Formula & Space group & Case & Theory & Remark & Calculated E_g [eV] & measured \\
\hline
hexagonal NiCoCu₂In₂ & P-6m2 & using the NiAgCu₂In₂ cell parameters & DFT-PBE & - & 0.0 & - \\
Sn2SeTe & R-3m & - & LDA (VWN) & - & 0.0 & - \\
hexagonal SiC (silicon carbide) & P-6m2 & +3.6% (0001) biaxial strain & rev-vdW-DF2 & - & 1.2 & unstrained SiC (hexagonal, P63mc): band gap = 2.86 eV (single crystal) \\
tetragonal KO₄Cl & I4₁/a & - & PW91 & - & 5.0 & KO4Cl (Pnma): band gap = 6.0 eV (approximate value) \\
tetragonal AgIn₃ & I4/mmm & biaxially strained by +2% in the (001) plane, cell otherwise fixed & DFT-PBEsol & - & 0.0 & - \\
monoclinic ordered Hf₀.₅Ti₀.₅NbN₂ & P2/m & - & DFT-PBE & - & 0.0 & - \\
orthorhombic ordered In₀.₅Ga₀.₅P₀.₇₅Sb₀.₂₅ & Amm2 & +4.5% shear deformation between [001] and [010] & DFT-PBEsol & - & 0.0 & - \\
RuSi2 & Fm-3m & - & LAK & - & 0.0 & - \\
monoclinic Li₂AgAl₃O₆ & C2/m & - & PBE+D3(BJ) & - & 2.4 & - \\
orthorhombic Ba₃B₂As₄ & P2₁2₁2₁ & - & HSE06@PBE & - & 1.9 & - \\
monoclinic ordered Ge₀.₅Si₀.₅O₂ & Cm & Cm ordered phase, 75% dissimilar pairs & DFT-PBE & - & 4.1 & - \\
rhombohedral ordered Zr₀.₅Ti₀.₅S₂ & R-3m & - & r²SCAN+rVV10 & - & 0.0 & - \\
trigonal ordered Mg₀.₅Zn₀.₅Se₀.₅Te₀.₅ & P3m1 & - & GW (G0W0@PBE) & - & 2.7 & - \\
Ta3TiSi8 & C222 & +1.2% uniaxial strain along [010] & DFT-PBEsol & - & 0.0 & - \\
trigonal ordered Mg₀.₂₅Cd₀.₂₅Zn₀.₅O & P3m1 & - & r²SCAN+D3(BJ) & - & 1.0 & - \\
monoclinic Ta₃VO₁₀ & Pm & uniaxial [100] strain of +2% & DFT-PBEsol & - & 1.5 & - \\
Se & C2/m & - & PBE+D3 & - & 0.0 & Se (gray, helical chains, P3121): band gap = 1.84 eV \\
PbSnI4 & - & sheet & hybrid DFT (HSE06) & - & 2.8 & - \\
Mn3PdN & P-4m2 & on the lattice of Mn3AgN & DFT-PBE & - & 0.0 & - \\
orthorhombic ThAu & Cmcm & - & DFT-PBEsol & - & 0.0 & - \\
cubic CsO₄Cl & - & - & hybrid DFT (HSE06) & - & 7.1 & - \\
monoclinic Sc₅InN₆ & P2/m & - & DFT-PBEsol & - & 0.5 & - \\
HfGeSi2O8 & Pm & - & DFT-PBEsol & - & 1.9 & - \\
tetragonal ordered Hf₀.₅Zr₀.₅O₂ & P4/mmm & - & rSCAN & - & 3.8 & - \\
monoclinic Cu₂CdSnO₄ & C2/m & biaxially strained by +1.5% in the (001) plane, cell otherwise fixed & DFT-PBE & - & 0.0 & - \\
Bi2Te3 & R-3m & - & PBE+D3(BJ) & - & 0.2 & band gap = 0.14 eV (rhombohedral, ceramic, 300 K, FTIR optical absorption) \\
diamond (carbon) & - & - & hybrid DFT (HSE06) & - & 5.3 & band gap = 5.47 eV (diamond, undoped) \\
hexagonal SbIn₂Bi₃ & P-6m2 & +3% (10-10) biaxial strain & DFT-PBE & - & 0.0 & - \\
NiPS₃ (nickel phosphorus trisulfide) & - & two-dimensional crystal & DFT (r2SCAN) & doubtful & 0.0 & - \\
triclinic ordered MgSe₀.₇₅S₁.₂₅ & P1 & - & HSE06@PBE & - & 1.3 & - \\
MgZn3O4 & P3m1 & -3% uniaxial strain along [0001] & GW (G0W0@PBE) & - & 2.6 & Mg0.25Zn0.75O (alloy, wurtzite, P63mc): band gap = 3.8 eV (film, 300 K, optical absorption) \\
BiSbSTe2 & Cm & - & HSE06@PBE & - & 0.4 & - \\